Simulation summary

Ga2BP3 in Imm2, No. 44, (001) biaxial strain, ε = -1.5%; MACE-MPA-0 (machine-learned potential); mean atomic volume: 17.2 Å³/atom
CdS in P63mc, No. 186, pressure: 3 GPa; PET-MAD-S 1.6 (machine-learned potential); mean atomic volume: 24.2 Å³/atom; vs measured: CdS (F-43m) at ambient pressure: volume 24.81 Å³/atom (diffraction)
HfNiGeSi in Pm, +1.2% biaxial strain in the (001) plane; DFT (PBE); mean atomic volume: 16.0 Å³/atom
TiSiC2 in P63mc, No. 186, uniaxially strained by +1.5% along [0001]; LAK; mean atomic volume: 12.1 Å³/atom
VHfCN in R3m, No. 160; WC; mean atomic volume: 10.4 Å³/atom
Hf2ZrTiO8 in P-42m, No. 111; SevenNet-l3i5+D3(BJ) (machine-learned potential); mean atomic volume: 10.8 Å³/atom
YSc2In3N6 in Cm, +1.2% biaxial strain in the (001) plane; MACE-MPA-0 (machine-learned potential); mean atomic volume: 13.0 Å³/atom
Sn2Si in Imma, No. 74; DFT (PBE); mean atomic volume: 30.5 Å³/atom
L11 PtPd in R-3m, No. 166; MACE-MPA-0 (machine-learned potential); mean atomic volume: 15.5 Å³/atom
TiV2RuO6 in R3, No. 146; DFT (PBEsol); mean atomic volume: 9.9 Å³/atom
TiCrO3 in R32, No. 155, (0001) biaxial strain, ε = +1%; SevenNet-l3i5 (machine-learned potential); mean atomic volume: 11.2 Å³/atom
HfZrTi2O8 in Pmm2, at 7.5 GPa; PET-MAD-S 1.6 (machine-learned potential); mean atomic volume: 10.2 Å³/atom
AlCu in P-1, No. 2, uniaxially strained by +2% along [001]; CHGNet 0.3.0 (machine-learned potential); mean atomic volume: 14.1 Å³/atom; vs measured: unstrained AlCu (C2/m): volume 14.03 Å³/atom (diffraction)
Ti3Al in P63/mmc; PET-MAD-S 1.6 (machine-learned potential); mean atomic volume: 16.7 Å³/atom; vs measured: volume 16.72 Å³/atom (300 K, diffraction)
Sr3Zr2O7 in I4/mmm, No. 139; SevenNet-0 (machine-learned potential); mean atomic volume: 15.5 Å³/atom
beta-quartz SiO2, pressure: 2 GPa; DFT (PBE); mean atomic volume: 14.0 Å³/atom; vs measured: SiO2 (P6222) at ambient pressure: volume 13.23 Å³/atom (diffraction)